First-principles data

Formula & Symmetry & System & Theory & Theoretical bandgap [eV] & measured \\
\hline
CsHgBr$_{3}$ & #221 & - & DFT (PBEsol) & 0.00 & CsHgBr3 (trigonal noncentrosymmetric, P32): band gap = 3.0 eV (powder, UV-vis diffuse reflectance) \\
GaAl$_{2}$As$_{2}$P & #8 & (010) face, t$_{film}$ = 8.0 Å & HSE06@PBE & 1.92 & - \\